First-principles data

## Sc₂TeSe (P6₃/mmc), Cl incorporated on the Te sublattice, 1 in 8
OFR2 results
N(E) within ~0.4 eV of EF: 0.531 states/eV per atom

## ErIr₂Si₂ (I4/mmm)
r2SCAN+SOC results
N(E) within ~0.2 eV of EF: 0.508 states/eV per atom
largest atomic spin magnetic moment: 2.692 Bohr magnetons
maximum magnitude of the site-projected orbital moment: 1.020 Bohr magnetons
experimental value: ordered moment 8.76 μB (for Er, neutron diffraction and Mössbauer study)

## Hf₃Ge (P1)
DFT-LDA results
N(E) within ~0.4 eV of EF: 0.882 states/eV per atom

## Zr₄NbC₅ (I4/mmm), W incorporated on the Zr sublattice (site 2 of 2), 12.5% W
r²SCAN results
lattice parameter a: 3.270 Å
c-axis length: 23.09 Å
⟨d⟩ from the doped site to its 6 NNs: 2.277 Å
ΔV_atom/V_atom: -2.542 %

## Ni5Al (P-62m)
EAM (force field) results
wavenumber of the lowest-lying optical phonon at the Brillouin zone centre (negative if imaginary): 146.4 cm⁻¹

## Y₈Ge₃PS₄ (R-3m)
HISS results
N(E) within ~0.4 eV of EF: 0.144 states/eV per atom

## HfZr₂TiO₈ (P-42m), neutral Li interstitial, 24-atom cell
MGGAC results
net spin magnetic moment per cell: 1 Bohr magnetons
largest atomic spin magnetic moment: 0.464 Bohr magnetons

## Rh₂Sn(110) slab (Pnma), 10.0 Å film
rev-vdW-DF2 results
N(E) within ~0.2 eV of EF: 0.918 states/eV per atom

## HfZrS2Te2 (P2/m), sheet, 3 layers
optB88-vdW results
remark: doubtful
work function φ: 5.19 eV

## Zr₃N (P-31c)
r²SCAN results
formation energy per atom: -1.04 eV/atom

## Ti₂Co₂Cu(100) slab (P4/mbm), 6.7 Å film
DFT-LDA results
work function φ: 3.52 eV

## Sc₄Ru₂PdGa(11-20) slab (R-3m), 9.1 Å film
PET-OMAD-S (machine-learned potential) results
E_surf: 1.53 J m⁻²